First-principles data

At the DFT (PBEsol) level, BaYAgSe3 (space group Cmcm) (+2% biaxial strain in the (001) plane, other dimensions held) shows a strain energy Es of 6.875 meV atom⁻¹ and a mean in-plane normal stress in the tension-positive convention of 2.195 GPa. At the PET-OMat-S (machine-learned potential) level, A15 Cr3Ru shows a polycrystalline longitudinal sound velocity of 6.435 km/s, a polycrystalline transverse sound velocity of 3.294 km/s and an elastic-constant Debye temperature TD of 475.0 K. At the DFT (PBEsol) level, corundum-type In2O3 (space group R-3c) (-3% uniaxial deformation along [1-100]) shows a strain energy Es of 6.989 meV atom⁻¹ and an applied uniaxial stress (σ > 0 for tension) of -5.612 GPa. At the DFT (PBEsol) level, MgLa2SiO6 (space group R-3) shows a heat of formation of -3.3 eV per atom. At the HSE06 hybrid DFT level, rhombohedral KAgCl3 (space group R-3c) (initial structure: R-3c) shows a computed Eg of 0.0 eV. At the DFT-LDA level, tetragonal CaMnRuSi2 (space group I-4m2) (120° spin spiral) shows an electronic DOS in a window of about ±0.4 eV centered on the Fermi energy of 0.756 states/eV per atom, a largest atomic spin magnetic moment of 1.803 μ_B and an energy difference ΔE with respect to the FM-initialised solution of 113.4 meV per Mn atom. According to r2SCAN meta-GGA, monoclinic Sr2Bi2O2S3 (space group C2/m) has a heat of formation of -1.7 eV per atom. At the DFT (PBEsol) level, tetragonal Zn3WN4 (space group I-42m) shows an electron band mass of 0.65 m₀. At the PET-OMAD-S (machine-learned potential) level, triclinic Nb3VO10 (space group P1) (biaxial ε∥ = -1.6%, (001) plane) shows a strain energy Es of 3.844 meV atom⁻¹ and a mean in-plane normal stress in the tension-positive convention of -3.462 GPa. According to MACE-MPA-0 (machine-learned potential), orthorhombic Ta5CrMn6 (space group Immm) has a heat of formation of -0.2 eV per atom. According to vdW-DF-cx, tetragonal PbHfN2 (space group P4/nmm) (cell parameters taken from BaHfN2) has a computed Eg of 0.7 eV. At the MACE-MPA-0 (machine-learned potential) level, monoclinic Zn2HgO3 (space group C2/m) (remark: without LO-TO splitting) shows an ω_max(Γ) of 465 cm⁻¹. At the HSE06 hybrid DFT level, monoclinic ZrVS3Se (space group Pm) (-1.5% uniaxial deformation along [010]) shows a total magnetic moment per atom of 0.2 μB per atom. At the r2SCAN+SOC level, Mn2RuGa (space group P4/mmm) (remark: not the ground state) shows an electronic DOS in a window of about ±0.2 eV centered on the Fermi energy of 0.795 states/eV per atom, a largest atomic spin magnetic moment of 3.394 μ_B and a maximum absolute local orbital moment of 0.009 μ_B. At the r2SCAN meta-GGA level, rhombohedral ReB3 (space group R-3m) (biaxial ε∥ = +3%, (0001) plane) (remark: doubtful) shows a strain energy Es of 25.30 meV atom⁻¹. At the DFT (PBEsol) level, monoclinic Li4LuSc3Te8 (space group C2/m) shows a computed minimum direct band gap of 0.419 eV. According to DFT (PBEsol), wolframite-type NiMoO4 (space group P2/c) (-2% biaxial strain in the (001) plane) has a total magnetic moment per atom of 0.3 μB per atom. According to r2SCAN meta-GGA, cubic IrIn2 (space group Fm-3m) (cell parameters taken from IrPb2) has a bulk modulus of 52 GPa. At the MEAM (force field) level, tetragonal Mn5Fe2Co3 (space group P4/mmm) shows a lowest Γ-point phonon frequency excluding acoustic modes (imaginary reported as negative) of 79.94 cm⁻¹. According to GFN1-xTB (tight binding), BP (space group P42/mnm) has a V/N of 13 A^3/atom. Experimentally, BP (F-43m) has a volume of 11.77 Å³/atom (diffraction). According to DFT (PBEsol), LaSb2O4Cl (space group P4/mmm) has a lowest Γ-point phonon frequency excluding acoustic modes (imaginary reported as negative) of 60.44 cm⁻¹, a mean clamped-ion dielectric constant of 6.529 and a mean long-wavelength refractive index of 2.555. According to HSE06 hybrid DFT, monoclinic Mg2GaAl2 (space group P2/m) has a V/N of 19 A^3/atom. At the HSEsol level, Ca2Ti2As2OCl2 (space group I4/mmm) shows a largest atomic spin magnetic moment of 0.769 μ_B. At the HSE06 hybrid DFT level, MgZrRhIn (space group F-43m) shows an electron band mass of 0.62 m₀. According to r2SCAN meta-GGA, AgAuPbO2 (space group C2/c) has an electron band mass of 0.44 m₀. At the PET-OMat-S (machine-learned potential) level, cubic Na2LiFeH6 (space group Fm-3m) shows a GH of 26.45 GPa, a polycrystalline Young's modulus (Hill) of 65.04 GPa, a single-crystal elastic constant C11 of 68.07 GPa, a single-crystal elastic constant C12 of 26.08 GPa, a single-crystal elastic constant C44 of 30.87 GPa and a polycrystalline Poisson's ratio ν (Hill average) of 0.230. According to r2SCAN+rVV10, trigonal WZrS2Se2 (space group P3m1) has an electronic DOS in a window of about ±0.2 eV centered on the Fermi energy of 0.289 states/eV per atom. At the PET-OMat-S (machine-learned potential) level, trigonal Hf6InGaN (space group P3m1) shows a heat of formation of -0.6 eV per atom. At the r2SCAN meta-GGA level, hexagonal WAu5 (space group P-62m) (+2.4% biaxial (0001) strain at constant perpendicular cell length) shows an electronic DOS in a window of about ±0.2 eV centered on the Fermi energy of 0.578 states/eV per atom, a strain energy Es of 23.32 meV atom⁻¹ and a mean in-plane normal stress in the tension-positive convention of 8.445 GPa. According to r2SCAN meta-GGA, SmSF (space group R-3m) (remark: doubtful: it includes the strain energy of another functional's geometry) has a heat of formation of -2.9 eV per atom. At the SCAN level, monoclinic C4H8N2O3 (space group P21) (P = 1 GPa) shows a hole effective mass (harmonic mean over directions) of 2.264 m₀. According to r2SCAN meta-GGA, trigonal Hf2MoSiC4 (space group P3m1) (ordered, space group P3m1, 10% unlike pairs) has an electronic DOS in a window of about ±0.4 eV centered on the Fermi energy of 0.248 states/eV per atom and a total energy with respect to the P3m1 configuration with 40% unlike-atom pairs of 0.328 meV atom⁻¹.